{"compound": "Mg2CdHgZn2Te6", "space_group": "P2, monoclinic", "system": "+2.4% biaxial strain parallel to (001)", "method": "r²SCAN+SOC", "calculated VBM–CBM gap [eV]": 0.62}
{"compound": "Li2ZnI4", "space_group": "Cmmm, orthorhombic", "method": "HISS+SOC", "calculated VBM–CBM gap [eV]": 2.94}
{"compound": "Pt3Cu2", "space_group": "R-3m, rhombohedral", "system": "pressure: 8 GPa", "method": "r²SCAN+rVV10", "calculated VBM–CBM gap [eV]": 0.00}
{"compound": "LiAlSiSe4", "space_group": "I-4, tetragonal", "method": "r²SCAN+D3(BJ)+SOC", "calculated VBM–CBM gap [eV]": 2.99}
{"compound": "ZnPd5As", "space_group": "P4/mmm, tetragonal", "method": "DFT (r2SCAN)", "calculated VBM–CBM gap [eV]": 0.00}
{"compound": "SnGeO4", "space_group": "Pmmm", "system": "+4.5% uniaxial strain along [100]", "method": "DD-r²SCANH", "calculated VBM–CBM gap [eV]": 3.43}
{"compound": "Sr2PbO4", "space_group": "P21/m, monoclinic", "method": "hybrid DFT (HSE06)", "calculated VBM–CBM gap [eV]": 3.07, "experimental value": "Sr2PbO4 (Pbam): optical gap = 1.75 eV (roughly, at room temperature, by diffuse reflectance, on a powder)"}
{"compound": "Au3AsS4", "space_group": "Pmn21, orthorhombic", "method": "r²SCANh+SOC", "remark": "doubtful", "calculated VBM–CBM gap [eV]": 0.48}
{"compound": "Pb3MgS4", "space_group": "Amm2, orthorhombic", "method": "r²SCAN0+SOC", "remark": "doubtful: the k-points may have missed a band edge, or a crossing of bands", "calculated VBM–CBM gap [eV]": 1.89}
{"compound": "ordered Ga0.5Al0.5P0.5Sb0.5", "space_group": "Pmm2, orthorhombic", "system": "+1% biaxial strain parallel to (010)", "method": "SCAN0", "calculated VBM–CBM gap [eV]": 1.56}
{"compound": "SrPdAg4", "space_group": "P-6m2", "method": "HSE12s", "calculated VBM–CBM gap [eV]": 0.00}
{"compound": "BeZn2SeTe2", "space_group": "P3m1, trigonal", "method": "DSH", "calculated VBM–CBM gap [eV]": 2.21}